Calculated properties

- CsRbGeF$_{6}$ (F-43m): PBE formation energy from the elements -2.76 eV atom⁻¹
- HfVSi (P4/nmm), Zr incorporated on the Hf sublattice, x_Zr = 25%: rSCAN electronic density of states near the Fermi level (within about 0.4 eV) 0.458 states/eV per atom
- Ge$_{3}$Sn$_{2}$SiN$_{8}$ (Pm): MACE-MPA-0 (machine-learned potential) incompressibility 160 GPa
- InBAl$_{2}$Sb$_{4}$ (Pmm2), neutral Sb vacancy (next to 2 Al and 2 B), calculated in a cell of 32 atoms: PBEsol electronic density of states near the Fermi level (within about 0.4 eV) 0.167 states/eV per atom
- B11 TiCu(001) slab, 17.5 Å thick layer: PBEsol vacuum work function 4.25 eV
- FeCoNi(001) slab (P2/m), 12.2 Å thick layer: PBE magnetic moment 1.69 μB/atom
- Sc$_{3}$Al(111) slab (Pm-3m), 10.1 Å thick layer: PBEsol mean NN distance 3.011 Å, vertical distance between the film's topmost and bottommost nuclei 7.641 Å, minimum interatomic distance 2.975 Å
- Ga$_{4}$SeS$_{3}$ (Cm), 2D sheet, 1 layer thick: r2SCAN+D3(BJ) (remark: doubtful) VBM depth below vacuum 6.37 eV
- PdPt, thin film exposing the (101) face, ~11 Å thick ({111} of the parent cubic lattice): RPBE vacuum work function 5.23 eV
- Nb$_{2}$AlC MAX phase(10-10) slab, 8.1 Å thick layer: r2SCAN vacuum work function 4.19 eV
- ScGe2SbTe5 (P3m1), neutral Ge-on-Sb antisite, 36-atom cell, from the pure elements: PBE (remark: doubtful: it includes the strain energy of another functional's geometry) formation enthalpy -0.14 eV
- SiGe (Pmma): PBE lattice parameter along the a axis 3.965 Å, b lattice parameter 3.974 Å, lattice parameter c 5.606 Å
- Mo3Ag2 (C2/m), (100) surface, 20.4 Å film: PBEsol electronic density of states near the Fermi level (within about 0.2 eV) 0.693 states/eV per atom
- In$_{3}$GaAl$_{3}$As$_{7}$ (Cm), Ge incorporated on the As sublattice (site 3 of 7), 1 out of 21: PBE+D3(BJ) (remark: doubtful: it includes the strain energy of another functional's geometry) substitutional energy 1.28 eV
- SrPb (Cmcm): PET-MAD-S 1.6 (machine-learned potential) cell volume per atom 36.8 Å3/atom; vs observed: volume = 35.66 Å³/atom (diffraction)
- Ta$_{3}$Ge$_{2}$Si$_{4}$, thin film exposing the (001) face, ~13 Å thick ({0001} of the parent hexagonal lattice), outermost Si replaced by Pt: SCAN vacuum work function 4.99 eV
- rhombohedral BaTiO3 (R3m): PBE cell volume per atom 13.5 Å3/atom; vs observed: volume = 12.83 Å³/atom (diffraction)
- ZrTiSi2 (Pmc21), neutral Zr vacancy, 32-atom cell, from the pure elements: PBEsol formation enthalpy 3.80 eV
- Mo$_{2}$Pt$_{3}$Pd(110) slab (Pmm2), 6.7 Å thick layer: PBEsol electronic density of states near the Fermi level (within about 0.2 eV) 0.818 states/eV per atom
- Te$_{11}$Se (C2): PBEsol cell volume per atom 31.1 Å3/atom
- CePdBi(110) slab (F-43m), 4.9 Å thick layer: PBE maximum spin magnetic moment on a single atom 0.968 Bohr magnetons
- B1 lithium bromide: revPBE+D3(BJ) calculated bandgap energy 5.42 eV; vs observed: band gap = 7.9 eV
- PtNi$_{2}$, thin film exposing the (110) face, thickness ≈ 8 Å, indexed as {100} in the underlying cubic cell, Pd substituted for the outermost Pt: PBEsol mean NN distance 2.411 Å, thickness excluding van der Waals radii 5.729 Å, substituent–host NN distance in the slab 2.638 Å
- MgHfN$_{2}$(110) slab (I-42d), 6.9 Å thick layer: optB88-vdW VBM depth below vacuum 3.77 eV